AgBiV$_{4}$O$_{12}$ in #2 by PET-OMAD-S (machine-learned potential) => B$_{0}$ 42 GPa
In3GaTe2Se2, sheet, +2% uniaxial strain in its plane, at right angles to a shortest lattice vector, other dimensions held by HSE06 => calculated E$_{g}$ (direct) 2.041 eV
NbVO$_{5}$ in #8, under 12 GPa by PBE => m$_{e}$* 1.18 m_0
rutile TiO$_{2}$ in #136 by PET-OMat-S (machine-learned potential) => single-crystal elastic constant C44 116.6 GPa, ν$_{VRH}$ 0.275 [experiment: C44 124 GPa, Poisson's ratio 0.27 (rutile, ceramic, fully dense)]
ordered Mg$_{0.25}$Zn$_{0.75}$S in #221, under 5 GPa by LDA (remark: doubtful) => average DOS within approximately ±0.2 eV of the Fermi level 0.106 states/eV per atom
ordered Sn$_{0.5}$Ge$_{0.5}$S$_{1.5}$Se$_{0.5}$ in #1, biaxially strained by +1.5% in the (001) plane by r2SCAN => volume 27.9 Å^3/atom
NaH in Fm-3m, +2% biaxial strain in the (001) plane by LDA (remark: without LO-TO splitting) => ω$_{max}$(Γ) 610 cm^-1 [experiment: unstrained NaH (Fm-3m): highest zone-centre phonon 500.3 cm⁻¹ (powder, zone-centre TO phonon)]
AgZr$_{2}$ in #139 by LDA => average DOS within approximately ±0.2 eV of the Fermi level 0.645 states/eV per atom, ⟨v$_{F}$⟩ 4.052 10⁵ m/s
ordered Sn$_{0.25}$Ge$_{0.75}$Se$_{0.75}$Te$_{0.25}$ in #6 by LDA (remark: doubtful: it includes the strain energy of another functional's geometry) => ΔE$_{f}$ -0.19 eV per atom
Mg2GeZnO4 in P4mm, on the lattice of Mg2CdZnO4 by SevenNet-l3i5 (machine-learned potential) (remark: without LO-TO splitting) => ω$_{max}$(Γ) 566 cm^-1
HoNiSn in #62 by PBE => ΔE$_{f}$ -0.67 eV per atom
NbMoN2 in P-3m1 by AM05 => volume 10.2 Å^3/atom
PbMgZr$_{2}$O$_{6}$ in #123 by MACE-MPA-0 (machine-learned potential) => lowest zone-center optical phonon frequency (negative if imaginary) -213.3 cm^-1
IrAl$_{3}$ in #25 by PBE => average DOS within approximately ±0.2 eV of the Fermi level 0.241 states/eV per atom, ⟨v$_{F}$⟩ 4.902 10⁵ m/s, isotropic shear modulus μ (Hill approximation) 41.90 GPa, modulus of elasticity (Hill average) 114.7 GPa, ν$_{VRH}$ 0.369, longitudinal sound velocity v$_{l}$ (polycrystalline) 5.098 km s⁻¹
ordered In$_{0.5}$Ga$_{1.5}$O$_{3}$ in #146 by PBEsol => lattice parameter a 5.131 Å, lattice parameter c 13.68 Å, ρ$_{calc}$ 6.709 g cm⁻³, mean NN distance 1.956 Å, shortest In–X distance (X in the first shell) 2.082 Å, maximum first-shell In–neighbour separation r$_{max}$ 2.260 Å
VNbO$_{4}$ in #65, biaxially strained by -2% in the (100) plane by PBE => maximum first-shell V–neighbour separation r$_{max}$ 1.980 Å, out-of-plane strain ε$_{⊥}$ for the (100) orientation 0.701 %
SrTi$_{2}$SnS$_{6}$ in #123 by PBEsol => lattice parameter a 4.697 Å, lattice parameter c 9.396 Å, ρ$_{calc}$ 3.960 g cm⁻³, mean NN distance 2.539 Å, shortest Sn–X distance (X in the first shell) 3.288 Å, maximum first-shell Sn–neighbour separation r$_{max}$ 3.321 Å
GeSc$_{2}$STe$_{3}$ in #44 by mBJ => calculated band-gap energy 0.44 eV
Sc2In in P63/mmc by r2SCAN => ρ$_{calc}$ 4.905 g cm⁻³, mean NN distance 2.990 Å, lattice parameter a 5.044 Å, lattice parameter c 6.292 Å, avg. NN distance at the In site (11 neighbors) 3.172 Å [experiment: a = 5.05, c = 6.3 Å (powder)]
CsYO2 in P63/mmc by PBEsol => volume 17.9 Å^3/atom
Bi4Si3O12 in I-43d by PBEsol => volume 14.3 Å^3/atom [experiment: volume 14.28 Å³/atom (diffraction)]
SnC in #194 by WC => volume 15.7 Å^3/atom
PbZrBr$_{6}$, nanosheet, +1.5% equibiaxial in-plane strain by r2SCAN => mean NN distance 2.694 Å, distance between the outermost atomic planes 3.084 Å, shortest Pb–X distance (X in the first shell) 3.032 Å, maximum first-shell Pb–neighbour separation r$_{max}$ 3.032 Å
ZrCrN$_{2}$ in #123 by r2SCAN => magnetic moment per atom 0.77 μB per atom
Sc$_{3}$In$_{2}$AlN$_{6}$ in #12, biaxially strained by -2.4% in the (001) plane by PBEsol (remark: doubtful) => harmonic mean of the directional hole effective masses 0.735 m_0
Pb$_{3}$CdSSe$_{3}$ in #160, biaxially strained by -1% in the (0001) plane by HSE06 => calculated band-gap energy 0.87 eV
Ti2ZnSn in Pmmm by PBE (remark: doubtful: it includes the strain energy of another functional's geometry) => ΔE$_{f}$ -0.23 eV per atom
HfSi$_{3}$C$_{2}$Ge$_{2}$ in #156, under 12 GPa by PET-OMAD-S (machine-learned potential) => volume 13.6 Å^3/atom
FePS3 in C2/m by rev-vdW-DF2 (remark: not the ground state) => volume 18.8 Å^3/atom [experiment: volume 19.73 Å³/atom (diffraction)]
RhNi3CuAl5 in P4mm by r2SCAN => average DOS within approximately ±0.2 eV of the Fermi level 0.343 states/eV per atom
ordered LiTa$_{0.5}$Nb$_{0.5}$S$_{3}$ in #146 by MACE-MPA-0 (machine-learned potential) => single-crystal elastic constant C11 53.93 GPa, single-crystal elastic constant C12 39.01 GPa, single-crystal elastic constant C13 25.06 GPa, single-crystal elastic constant C33 86.19 GPa, single-crystal elastic constant C44 -23.49 GPa
MoSTe in #160, +2% axial strain in the [1$\bar{1}$00] direction by rVV10 (remark: without LO-TO splitting) => ω$_{max}$(Γ) 386 cm^-1